Zr3Zn4In2 [C2/m] by MACE-MPA-0 (machine-learned potential) => volume per atom 18.9 Å³/atom
Cu2GeS2Se [Imm2] by PET-OMat-S (machine-learned potential) => volume per atom 19.9 Å³/atom
CuYBC [#129] by DFT (PBEsol) => volume per atom 12.2 Å³/atom
VBa₂S₄ [#139] by DFT (PBEsol) => volume per atom 23.4 Å³/atom
VTaN [#156] by DFT (PBEsol) => volume per atom 11.8 Å³/atom
CdKFBr₂ [#11] by DFT (PBEsol) => volume per atom 27.9 Å³/atom
Sc4Pt2CuZn [R-3m] by DFT (PBEsol) => volume per atom 17.2 Å³/atom
Sn₆PtSr₂ [#164] by DFT (r2SCAN) => volume per atom 27.0 Å³/atom
Ni₃Pt₂Co [#8] by DFT (r2SCAN) => volume per atom 12.5 Å³/atom
Na₅PO₄Te [#129] by DFT (r2SCAN) => volume per atom 18.9 Å³/atom
VAg₃S₃Se [#160] by DFT (PBEsol) => volume per atom 25.6 Å³/atom
Zn₂Rh₂Y [#127] by DFT (PBEsol) => volume per atom 15.7 Å³/atom
ordered BiInTe₁.₅S₁.₅ [#6] by SevenNet-l3i5+D3(BJ) (machine-learned potential) => volume per atom 27.7 Å³/atom
Pt by DFT (PBEsol) => volume per atom 15.0 Å³/atom; vs observed: volume 15.08 Å³/atom (diffraction)
ordered Al₀.₈In₀.₂P₀.₆Sb₀.₄ [#44] by DFT (PBEsol) => volume per atom 24.7 Å³/atom
NiMg₃O₄ [#65] by DFT (r2SCAN) => volume per atom 9.2 Å³/atom